First-principles data

## monoclinic Nb4V2C3N3 in No. 12
PET-OMat-S (machine-learned potential) results
formation energy: -0.7 eV atom⁻¹

## tetragonal ordered Hf0.5Zr0.5O2 in No. 88
r2SCAN results
remark: doubtful: it includes the strain energy of another functional's geometry
formation energy: -3.8 eV atom⁻¹

## Bi2Sb2SeSTe4 in Cm
PBEsol results
formation energy: -0.2 eV atom⁻¹

## rhombohedral TlGaTeS in No. 160, free-standing 2D crystal, 1-layer slab
PBE+D3(BJ) results
formation energy: -0.1 eV atom⁻¹

## B27 FeB
PBEsol results
formation energy: -0.4 eV atom⁻¹
experiment: formation enthalpy = -73 kJ/mol (quoted from thermochemical reference data)

## Ga4Al2P3Sb3 in Cm
LDA results
formation energy: -0.3 eV atom⁻¹

## SbTaS2Se2 in P-6m2
PBE results
remark: doubtful: it includes the strain energy of another functional's geometry
formation energy: -0.3 eV atom⁻¹

## SnPtS2Se2 in C2/m
PBE results
remark: doubtful: it includes the strain energy of another functional's geometry
formation energy: -0.3 eV atom⁻¹

## tetragonal MnFe2Pt4Ni5 in No. 99
PBEsol results
formation energy: -0.2 eV atom⁻¹

## Cd3S2Te in C2/m
LAK results
remark: doubtful: it includes the strain energy of another functional's geometry
formation energy: -0.6 eV atom⁻¹

## tetragonal LaSi2TaO8 in No. 119
r2SCAN+D3(BJ)-ATM results
formation energy: -3.1 eV atom⁻¹

## GaAs
PBEsol results
formation energy: -0.3 eV atom⁻¹
experiment: formation enthalpy = -71 kJ/mol (298 K)

## orthorhombic Sb2S3 in No. 62, free-standing 2D crystal, 1-layer slab
r2SCAN results
remark: doubtful: it includes the strain energy of another functional's geometry
formation energy: -0.3 eV atom⁻¹

## monoclinic Bi2Sb2S3Te3 in No. 8, free-standing 2D crystal, 1-layer slab
PBE+D3(BJ) results
formation energy: -0.2 eV atom⁻¹

## PdPtSTe in R3m
SevenNet-0 (machine-learned potential) results
remark: doubtful: it includes the strain energy of another functional's geometry
formation energy: -0.3 eV atom⁻¹

## MgZnO2 in P3m1
r2SCAN+rVV10 results
remark: doubtful: it includes the strain energy of another functional's geometry
formation energy: -2.3 eV atom⁻¹